Computed values

## tetragonal NbTiPbBaO6 (#139), under 4.5 GPa pressure
LAK results
electronic DOS in a window of about ±0.4 eV centered on the Fermi energy: 0.236 states/eV per atom

## tetragonal AlAuTe2 (#122)
optPBE-vdW results
frequency of the lowest Γ-point optical mode (negative values denote imaginary frequencies): 10.45 cm^-1

## rhombohedral LiIBr2 (#166)
PBEsol results
calculated bandgap energy: 0.6 eV

## monoclinic SnCdAg2TeS2Se (#8)
PBEsol results
V/N: 27 Å^3/atom

## Ba2ErNbO6 (Fm-3m)
r2SCAN results
enthalpy of formation: -3.4 eV atom⁻¹

## SrBiO3 (P21/c), +3% biaxial strain in the (010) plane
PBEsol results
V/N: 16 Å^3/atom
experimental value: unstrained SrBiO3 (P21/c): volume = 15.38 Å³/atom (diffraction)

## bcc In
PBEsol results
mass density: 7.414 g/cm^3
average nearest-neighbor distance ⟨dNN⟩: 3.221 Å
cell parameter a: 3.719 Å
mean bond length between the In site and its 8 nearest neighbours: 3.221 Å
experimental value: In (A6, I4/mmm): density = 7.31 g/cm³ (298 K)

## monoclinic Sn6H18F2N2Pd (#12), under 3 GPa pressure
HSE06 results
calculated smallest valence-to-conduction band gap at the same k-point: 3.143 eV

## Pb3CdSe4 (Amm2)
r2SCAN+rVV10 results
V/N: 27 Å^3/atom

## rhombohedral ordered Cd0.6Mg0.4Se0.6Te0.4 (#160), under 4 GPa pressure
HSE06 results
electronic DOS in a window of about ±0.2 eV centered on the Fermi energy: 0.086 states/eV per atom

## ScGa2AlN4 (Pm), +4.5% shear strain between [100] and [010]
GLLB-SC results
calculated bandgap energy: 4.3 eV

## triclinic Fe2As2N3Br3 (#1), using the Fe2P2N3Br3 cell parameters
TPSSh results
calculated smallest valence-to-conduction band gap at the same k-point: 1.650 eV
largest single-site spin moment (m_max): 3.586 μ_B

## L12 Pd3Y (#221)
r2SCAN results
bulk modulus B: 138 GPa

## trigonal CrMgRbCsH6 (#156), ferromagnetic
PBEsol results
V/N: 16 Å^3/atom

## orthorhombic BAl6P2As5 (#44), (001) biaxial strain, ε∥ = +1%, ε⊥ = 0
r2SCAN results
average electron effective mass: 0.34 m0

## Co3PdTe8 (C2/m)
HSE06 results
remark: doubtful: it includes the strain energy of another functional's geometry
enthalpy of formation: -0.2 eV atom⁻¹

## Lu2Cr2C3 (C2/m), -1.6% biaxial strain in the (100) plane
PBEsol results
V/N: 12 Å^3/atom

## monoclinic C14H8S2 (#14)
HSE06+D3(BJ) results
average electron effective mass: 2.11 m0

## monoclinic ZrSe3 (#11), +1.6% [001] uniaxial strain, lateral dimensions fixed
v2-sregTM results
calculated smallest valence-to-conduction band gap at the same k-point: 0.767 eV

## tetragonal Mn2BaGe2 (#139), under biaxial strain of +2% in the (001) plane
r2SCAN results
electronic DOS in a window of about ±0.2 eV centered on the Fermi energy: 0.573 states/eV per atom
degree of spin polarisation around EF: -3.07 %
largest single-site spin moment (m_max): 3.269 μ_B
experimental value: unstrained Mn2BaGe2 (I4/mmm): ordered moment = 3.6 μB (for Mn, 2 K, neutron diffraction)

## trigonal Ni3Co4Ag (#156)
PET-OMat-S (machine-learned potential) results
frequency of the lowest Γ-point optical mode (negative values denote imaginary frequencies): 47.10 cm^-1

## monoclinic ZnPbMg2Se4 (#6)
LDA results
average electron effective mass: 0.45 m0

## monoclinic TaF3Br (#12)
SevenNet-0+D3(BJ) (machine-learned potential) results
remark: doubtful: it relaxed to a cell whose proportions differ from the given one's by over 8%; without LO-TO splitting
highest Γ-point phonon frequency: 623 cm^-1

## ZrNbZn6 (Amm2)
r2SCAN results
electronic DOS in a window of about ±0.4 eV centered on the Fermi energy: 0.480 states/eV per atom